formula  symmetry  case  theory  remark  result  experiment
BiMg₂O₆V  Cmcm, no. 63  -  DD-RSH-CAM with spin-orbit coupling  -  calculated excess of the least direct gap over the band gap by DD-RSH-CAM 0.01 eV  -
GaHf3N2  P63/mmc  -  r2SCAN+rVV10  -  density 12.54 g/cm³; energy above competing phases 54 meV/atom; cohesive energy 6.94 eV/atom; states at Fermi level 0.36 per eV per atom  -
Hf2TiN2  C2/m  -  r2SCAN  -  density 11.06 g/cm³; energy above competing phases 26 meV/atom; cohesive energy 7.05 eV/atom; states at Fermi level 0.36 per eV per atom  -
Mn₄O₉Ta₂  P-3c1, no. 165  double counting: following, kelvin: 600  PBEsol+DMFT at 600 K, paramagnetic  -  paramagnet's gap by DMFT 3.3 eV; paramagnet's largest lasting local moment along one axis by DMFT 4.84 μB; largest instantaneous local moment along one axis by DMFT 4.85 μB  Mn4O9Ta2 (P-3c1): band gap 3.5 eV (powder, UV-vis diffuse reflectance)
BaSr3O4  Pm-3m  Rb on Sr's site  r2SCAN, against HSE06's band edges  -  defect's acceptor level, above the valence-band top 0.50 eV; defect's deepest level, from the nearer band edge 0.50 eV  -
Sc3SbSe2  P-3m1  -  r2SCAN  -  energy of formation -1.6 eV per atom  -
cubic LAO  Pm-3m, no. 221  -  a search for hops corrected in HSE06 (with a learned potential, which alone relaxed some or all structures)  here with no correction for the supercell's size  migration barrier for interstitial Cu along the easiest path, by HSE06 1.109 eV  -
ScRu2Si  Fm-3m  -  r2SCAN  -  density 8.13 g/cm³; cohesive energy 6.03 eV/atom; states at Fermi level 0.854 per eV per atom  -
BiRuSe  P2₁/c, no. 14  start: r²SCAN  G0W0@r2SCAN  -  least direct gap by G0W0 from r2SCAN 0.84 eV; excess of the least direct gap over the band gap by G0W0 from r2SCAN 0.18 eV  -
cadmium silicon phosphide chalcopyrite  -  -  HSE06  -  calculated least direct gap 1.98 eV; calculated band gap with spin-orbit coupling 1.98 eV  smallest direct gap 2.71 eV (chalcopyrite, 90 K, thermoreflectance), band gap 2.1 eV (chalcopyrite, 300 K)
ScTe5  Cmcm  (010) surface  r2SCAN+rVV10  -  work function 5.2 eV  -
Ba3In4O9  R32  (01-12) surface  r2SCAN  -  surface energy 0.8 J/m²  -
Mo₈O₄₈Sc₁₅Y  Fmm2, no. 42  -  r2SCANh  -  volume 12 Å³ per atom  -
Na2CrO4  Cmcm  -  r2SCAN  -  volume 14 Å³ per atom  volume 13.84 Å³/atom (diffraction)
Ag(C₄H₆N₂S)(NO₃)  P2₁/c, no. 14  -  HSE06  -  calculated band gap 4.0 eV  -
Au₆Ba₁₂Pt  R-3, no. 148  -  r2SCAN+rVV10  -  volume 42 Å³ per atom  -
Fe₅Ge₂In₃  Cmcm, no. 63  -  r2SCAN  -  volume 16 Å³ per atom  -
AgC₂GaTi₄  P-6m2, no. 187  -  r2SCAN  the magnetic order is undecided  net moment 0.1 μB per atom  -
TaTe₈V₃  P-6m2, no. 187  -  r2SCAN+rVV10  the magnetic order is undecided  net moment 0.1 μB per atom  -
Ga₂Hf₃Sb  Pbcm, no. 57  (100) facet  the study of adsorption in HSE06+D4 (starting from r2SCAN's structures)  -  adsorption energy of H by HSE06+D4 -1.07 eV; adsorption energy of CO by HSE06+D4 -2.32 eV; adsorption energy of H less that of CO by HSE06+D4 1.25 eV  -
cotunnite-type lead(II) bromide  Pnma, no. 62  hydrogen interstitial defect (Hᵢ)  r2SCAN+rVV10, against HSE06's band edges  -  defect's deepest level, from the nearer band edge 1.61 eV; defect's donor level, below the conduction-band bottom 1.61 eV; defect's acceptor level, above the valence-band top 2.45 eV; formation energy of interstitial H⁺ at the valence-band top -0.44 eV  -
LaPd₂Si₂  I4/mmm, no. 139  -  r2SCAN  -  volume 18 Å³ per atom  -
InAl2Sb3  Cc  (33-1) surface  r2SCAN  -  surface energy 0.6 J/m²  -
BCu₂InSe₄  I-4, no. 82  -  DD-RSH-CAM with spin-orbit coupling  -  calculated excess of the least direct gap over the band gap by DD-RSH-CAM 0.00 eV  -